First-principles data

crystal; symmetry; system; functional; result; experiment
Ge3Si3N8; P-6; -; HSEsol; calculated E_g 4.44 eV; -
Cu3BiPAs2; P-6m2; -; LDA; V/N 23.3 A^3/atom; -
Ba3AlAs3; Cmce; +4.5% biaxial strain in the (001) plane, other dimensions held; PBEsol; "harmonic mean of the directional hole effective masses 1.114 m0; half-trace of the in-plane stress tensor (compression negative) 3.336 GPa"; -
FeCoPtNi; Pmmm; +3.6% shear strain between [001] and [010]; PBEsol; magnetic moment per atom 1.38 Bohr magnetons per atom; unstrained FeCoPtNi (alloy, Fm-3m): saturation moment per atom = 1.452 μB (50 K, isothermal magnetization)
iron monosulfide; -; two-dimensional (2D) nanosheet, -1.5% uniaxial strain in its plane, at right angles to a shortest lattice vector; SevenNet-l3i5 (machine-learned potential); "strain energy 1.530 meV/atom; 2D uniaxial stress σ (positive in tension) -1.004 N/m"; -
CuGe2SnTe5; P3m1; -; rev-vdW-DF2; "lattice parameter along the a axis 4.150 angstrom; lattice parameter c 16.20 angstrom; crystallographic density D_x 6.637 g/cm^3; mean nearest-neighbor separation 2.857 angstrom"; -
Zr3C2; P6_3/mmc; -; MACE-MPA-0 (machine-learned potential); "elastic stiffness c11 326.1 GPa; elastic stiffness c12 89.90 GPa; elastic stiffness c13 60.14 GPa; elastic stiffness c33 248.7 GPa; elastic stiffness c44 -59.35 GPa"; -
Al3As2PO12; C2; +1.6% uniaxial strain along [001]; PBE; "strain energy 0.638 meV/atom; uniaxial stress (tension positive) 1.109 GPa"; -
Cu2AsCl; P-6m2; at 2 GPa; LDA; D(E) averaged from about 0.4 eV below to about 0.4 eV above E_F 0.278 states/eV per atom; -
Ta2Nb2AsP3; C2; -; r2SCAN; "lattice parameter along the a axis 4.754 angstrom; b 11.50 angstrom; lattice parameter c 4.754 angstrom; crystallographic density D_x 9.147 g/cm^3; mean nearest-neighbor separation 2.539 angstrom; β angle of the conventional unit cell 90.57 degrees"; -
Ba3Pb3P4S16; C2/m; on the lattice of Ba3Pb3V4S16; PBEsol; "mean nearest-neighbor separation 2.259 angstrom; mean distance between the phosphorus site and the 4 closest atoms 2.056 angstrom"; -
trimagnesium diphosphide; Pn-3m; on the lattice of Mg3As2; LDA; calculated E_g 0.77 eV; unstrained Mg3P2 (Ia-3): band gap = 1.6 eV (approximate value)